First-principles data

SrLiP in P63/mmc by SCAN+rVV10 => atomic volume 21.9 Å³/atom
hexagonal InN2STi4 in P-6m2, under biaxial strain of +1.2% in the (11-20) plane by HSE06 => atomic volume 13.3 Å³/atom
LiLuS2 in R-3m, -1.5% biaxial strain in the (0001) plane by HSE06 => atomic volume 19.0 Å³/atom
Ti4Ga3Al in Pmm2 by PBEsol => atomic volume 15.7 Å³/atom
MgZnAl4O8 in Amm2 by r2SCAN => atomic volume 8.6 Å³/atom
tetragonal Ba4CaO5 in I4/m by r2SCAN => atomic volume 19.8 Å³/atom
rhombohedral Hg3MgS4 in R3m, under biaxial strain of +0.8% in the (0001) plane by PBEsol => atomic volume 24.9 Å³/atom
C4H9PO4Se in Pc by MACE-MPA-0+D3(BJ) (machine-learned potential) => atomic volume 11.8 Å³/atom
monoclinic Ba2PbSrTe4 in P2/m by r2SCAN => atomic volume 40.1 Å³/atom
orthorhombic Cs2O4PTl in Imm2 by PBEsol => atomic volume 20.9 Å³/atom
monoclinic CCo2Pb2Y2 in C2/m by PBEsol => atomic volume 18.8 Å³/atom
SnS2 in Fd-3m by SevenNet-l3i5 (machine-learned potential) => atomic volume 24.4 Å³/atom
trigonal In3Pd4SbSn2 in P3m1 by SevenNet-l3i5 (machine-learned potential) => atomic volume 22.0 Å³/atom
C3H4I2O2 in P21/c, at 1 GPa by HSE06+D3 => atomic volume 15.4 Å³/atom [measured: C3H4I2O2 (P21/c) at ambient pressure: volume 16.35 Å³/atom (130 K, diffraction)]
KAgCl3 in R-3c by PET-OMat-S (machine-learned potential) => atomic volume 26.5 Å³/atom
orthorhombic CoFeMnPt in Imm2, -2.4% uniaxial deformation along [100] by HSE12s (remark: doubtful: it relaxed to a cell whose proportions differ from the given one's by over 8%) => atomic volume 14.6 Å³/atom